rock-salt gallium nitride, +0.75% (110) biaxial strain by DFT-r2SCAN → average volume per atom 9.5 Å³ per atom [measured: unstrained GaN (P63mc): volume 11.52 Å³/atom (diffraction)]
SNF3 (Pnma), under an applied pressure of 4 GPa by DFT (LDA) → average volume per atom 11.2 Å³ per atom
ZnHF (Pmn21) by GW (G0W0 from PBE) → absorption edge at α = 10 μm⁻¹ 4.928 eV, power reflection coefficient at 589 nm 9.802 %, index of refraction n for 589 nm light 1.912, Im(ñ) at 589 nm 0.000, index of refraction n for 193 nm light 1.421, Im(ñ) at 193 nm 1.247
FeTaAs (P-62m) by DFT-HSE06 (remark: doubtful: it relaxed to a cell whose proportions differ from the given one's by over 8%) → elastic stiffness c13 109.7 GPa, elastic stiffness c33 251.7 GPa, elastic stiffness c44 54.75 GPa, maximum local spin moment 2.692 μ_B, Poisson's ratio (Hill) 0.346, polycrystalline longitudinal sound velocity 4.369 km/s
GaAu2Sc3 (P4/mmm) by OFR2 → formation energy -0.76 eV per atom
Sc2O3 (scandium oxide) (Pbca) by DFT-HSE06 → calculated bandgap energy 5.72 eV [measured: Sc2O3 (cubic, Ia-3): band gap 6.0 eV]
BaGe3O4 (P-62c), +2.4% (10-10) biaxial strain by DFT-PBEsol → directionally averaged hole effective mass (harmonic mean) 0.855 m0, energy difference ΔE with respect to the unstrained lattice 5.294 meV/atom, mean in-plane stress σ_∥ (positive = tensile) 2.149 GPa
GeSnO4 (C2), under an applied pressure of 2.5 GPa by HSE06@PBE → calculated bandgap energy 3.11 eV
PtTi2S6 (P-3m1), in the unit cell of Hf2PtS6 by r2SCAN+D3(BJ) → calculated bandgap energy 0.45 eV
Nb4Te7Se (Cm) by rev-vdW-DF2 → density of states N(E) averaged over approximately E_F ± 0.4 eV 0.800 states/eV per atom
Mn6MgSe5Te2 (R3m) by PET-OMat-S (machine-learned potential) (remark: without LO-TO splitting) → highest phonon wavenumber at q = 0 (without LO–TO splitting) 300 1/cm
Pd2Ag2SbAs (P4mm), in the unit cell of Rh2Pd2SbAs by v2-sregTM → density of states N(E) averaged over approximately E_F ± 0.2 eV 0.386 states/eV per atom
NaLiSn2Cl6 (R3) by vdW-DF2 → average volume per atom 27.9 Å³ per atom
AgNiBa4O8 (Cmmm) by PBEsol+DMFT → largest persistent d-electron local moment in the paramagnet 0.109 μ_B, instantaneous d-shell moment (maximum over sites) 1.207 μ_B, quasiparticle mass enhancement factor m*/m_b 1.131
Sn2SSe, sheet by DFT-PBEsol → calculated bandgap energy 0.90 eV
Ni4MnFe2 (Imm2) by DFT-PBEsol (remark: doubtful) → average volume per atom 10.6 Å³ per atom
MnGeN2 (R-3m) by PET-OMat-S (machine-learned potential) (remark: not the ground state) → formation energy 0.03 eV per atom
CuYC (P42/mmc) by DFT-PBEsol → elastic stiffness c33 195.4 GPa, elastic stiffness c44 41.78 GPa, Poisson's ratio (Hill) 0.308, polycrystalline longitudinal sound velocity 5.845 km/s, S-wave velocity of the polycrystalline material 3.080 km/s, Debye characteristic temperature from elastic data 412.1 K
Ga4S3Se2Te (Cm) by rev-vdW-DF2 → calculated density 4.959 g/cm3, mean nearest-neighbour (NN) spacing 2.452 Å, lattice constant a 6.446 Å, b lattice parameter 3.666 Å, unit-cell edge length c 18.83 Å, conventional unit cell angle β 95.94 deg
MnZrMg2N4 (P2/m), in the unit cell of Mg2ZrTiN4 by AM05 → maximum local spin moment 2.710 μ_B
La2SbTe (Cmme) by DFT-PBEsol → B_0 60 GPa
WSr2O4 (I4/mmm), +2% (100) biaxial strain by vdW-DF3-opt2 → average volume per atom 14.4 Å³ per atom
HgCd2Mg2Te5 (Cm), +2% (001) biaxial strain by DFT (LDA) → CBM effective mass 0.08 m0
InCo2Mn (Fm-3m) by DFT-PBEsol → density of states N(E) averaged over approximately E_F ± 0.2 eV 0.823 states/eV per atom, mean Fermi velocity ⟨v_F⟩ 1.981 10⁵ m/s, spin polarization near the Fermi level 33.23 %, Voigt–Reuss–Hill shear modulus 71.15 GPa, Hill-averaged Young's modulus 188.8 GPa, elastic stiffness c11 229.0 GPa